hermannroseite (CaCu(PO$_{4}$)(OH))
functional: DFT-r2SCAN
remark: the magnetic order is undecided
net magnetic moment μ: 0.1 Bohr magnetons per atom

ScTe (P4/nmm)
functional: DFT-PBEsol
volume: 24 Å³/atom
observed: ScTe (P63/mmc): volume 24.71 Å³/atom (293 K, diffraction)

Ga2SnBi2 (I4/mmm)
functional: r2SCAN+rVV10
bulk modulus B$_{0}$: 55 GPa

chalcopyrite ZnSnN$_{2}$
functional: DFT-r2SCAN
net magnetic moment μ: 0.0 Bohr magnetons per atom

orthorhombic Na$_{2}$CuVO$_{4}$ (Pmn2$_{1}$, orthorhombic)
functional: DFT-HSE06
computed band gap E$_{g}$: 3.1 eV

Ba4TiBi4 (P42/nmc)
functional: DFT-HSE06
computed minimum direct band gap: 1.01 eV
computed E$_{gap}$ with SO coupling: 0.55 eV

monoclinic Ba$_{2}$SrBeO$_{4}$ (P2$_{1}$/c, monoclinic)
functional: r2SCAN+rVV10
E$_{form}$: -2.9 eV atom⁻¹

hexagonal CsScTe$_{2}$ (P6$_{3}$/mmc, hexagonal)
functional: DFT-HSE06
computed minimum direct band gap: 2.19 eV
computed E$_{gap}$ with SO coupling: 1.26 eV

monoclinic CaPbV$_{2}$O$_{8}$ (C2/m, monoclinic)
functional: r2SCAN+U
volume: 15 Å³/atom

orthorhombic Ge$_{2}$Si (Pmma, orthorhombic)
functional: DFT-r2SCAN
ρ: 4.39 g/cm³
E$_{hull}$ (compound itself excluded from the hull): 8 meV atom⁻¹
cohesive energy per atom: 4.13 eV atom⁻¹

tetragonal AlGeSbO$_{6}$ (P4$_{2}$nm, tetragonal), (110) facet
functional: band alignment in G0W0 (on r2SCAN's bands)
G0W0 ionization potential: 9.84 eV
EA (G0W0, most stable surface): 5.05 eV

orthorhombic LaOsAl$_{2}$ (Cmcm, orthorhombic), (010) facet
functional: RPBE
E$_{ads}$(N) from RPBE: -0.84 eV

hexagonal YPt$_{2}$Sn (P6$_{3}$/mmc, hexagonal)
functional: DFT-r2SCAN
bulk modulus B$_{0}$: 141 GPa

Ra2Hf6N9 (P-1)
functional: DFT-r2SCAN
E$_{form}$: -1.7 eV atom⁻¹

orthorhombic LiAl$_{2}$TaW$_{2}$N$_{6}$ (Cmc2$_{1}$, orthorhombic)
functional: DFT-r2SCAN
shear modulus of elasticity: 101 GPa
modulus of elasticity: 268 GPa

monoclinic Co$_{4}$IrPd$_{4}$ (C2/m, monoclinic)
functional: DFT-r2SCAN
volume: 13 Å³/atom